ordered Hg0.75Zn0.25Se0.25Te0.75 (Cm, monoclinic) by DFT (PBEsol) → heat of formation -0.22 eV atom⁻¹
ordered MnS0.25Se0.25Te0.5 (R3m, rhombohedral) by DFT-LDA → total magnetic moment per atom 2.33 μ_B/atom
BaAs2Bi (C2/m, monoclinic) by DFT (PBEsol) → G_H 14.85 GPa, aggregate Young's modulus Y (VRH) 38.63 GPa, VRH Poisson's ratio 0.301, longitudinal wave speed c_L in a polycrystal 2.756 km/s, v_t (polycrystal) 1.470 km/s, Debye temperature from elastic wave velocities 157.4 K
BaPdGe3 (I4mm, tetragonal) by DFT (PBEsol) → mean density of states in a window of roughly ±0.2 eV centred on E_F 0.357 states/eV per atom, directionally averaged bare plasma frequency 4.873 eV, ħω_p,ab 5.273 eV, intraband plasma frequency ω_p (E ∥ c) 3.953 eV, product of resistivity and electron mean free path, averaged over directions 16.72 10⁻¹⁶ Ω m², ρ_0λ within the basal plane 14.94 10⁻¹⁶ Ω m²
SrInGaSe4 (I222) by rMS-RPBEl → heat of formation -0.98 eV atom⁻¹
Cd3Zn4Te7 (R3m, rhombohedral) by r²SCAN+rVV10 → calculated VBM–CBM gap 1.28 eV
Sr2TeI2 (P-3m1), +2% biaxial strain in the (0001) plane by HSE06+D3 → lowest optical phonon frequency at Γ (imaginary shown as negative) 41.95 1/cm
Sc5InN6 (Pmmm, orthorhombic) by DFT (PBEsol) → lowest optical phonon frequency at Γ (imaginary shown as negative) 111.3 1/cm, isotropic average of the lattice thermal conductivity tensor at 300 K 15.33 W/(m K), Tr(κ_L)/3 at 300 K with zero isotopic mass variance 15.34 W/(m K)
AgAl4 (I4/mmm) by vdW-DF-cx → average volume per atom 16.4 Å^3/atom
TaPd5 (Cmmm, orthorhombic), biaxially strained by +2.4% in the (010) plane by HSE12s+SOC → average volume per atom 15.4 Å^3/atom
Cu2Al (P21/m, monoclinic) by HSE06 hybrid DFT → calculated VBM–CBM gap 0.00 eV
Cs2NaZnF6 (Fm-3m, cubic) by HSEsol (remark: without LO-TO splitting) → maximum zone-center phonon frequency (no LO-TO splitting) 418 1/cm
AgInSeTe (I212121, orthorhombic) by r2SCAN meta-GGA → average volume per atom 31.0 Å^3/atom
K2Ag2TiSe4 (C222) by r2SCAN meta-GGA (remark: doubtful) → m_e* 0.94 m0
ZrS2 (zirconium(IV) sulfide) (R-3m, rhombohedral) by r²SCAN+D3(BJ) → calculated VBM–CBM gap 1.13 eV [lab value: ZrS2 (P-3m1): band gap = 1.82 eV]
BaPbLu4O8 (Amm2), +3% biaxial strain in the (001) plane, other dimensions held by DFT (PBEsol) → calculated minimum vertical band gap 2.761 eV
LaYGaSn (Amm2) by r2SCAN meta-GGA → calculated VBM–CBM gap 0.00 eV
La2OSeF2 (R-3m, rhombohedral) by GW (G₀W₀@r²SCAN) → calculated minimum vertical band gap 5.452 eV
ordered GaAs0.5P0.25Sb0.25 (I-4, tetragonal) by HISS+SOC → average volume per atom 23.1 Å^3/atom
KTaF6 (potassium hexafluorotantalate) (R-3m, rhombohedral) by PET-MAD-S 1.6+D3(BJ) (machine-learned potential) → lowest optical phonon frequency at Γ (imaginary shown as negative) -74.00 1/cm
Tl2Se (P-3m1), on the lattice of In2Se by DFT (PBEsol) → calculated VBM–CBM gap 0.00 eV
rhombohedral antimony by HSE12s → average volume per atom 31.1 Å^3/atom [lab value: volume = 30.21 Å³/atom (299 K, diffraction)]
GeSi6C (R3m) by MS1 → average volume per atom 18.2 Å^3/atom
CuGa4AlTe8 (P-42m, tetragonal) by DFT (PBEsol) → calculated minimum vertical band gap 0.160 eV